[rVV10] ZrTiSe4 (zirconium titanium selenide) (space group P2/m), -3% uniaxial strain along [010]: volume = 24 Å³/atom; vs measured: unstrained ZrTiSe4 (P2/m): volume = 23.13 Å³/atom (diffraction)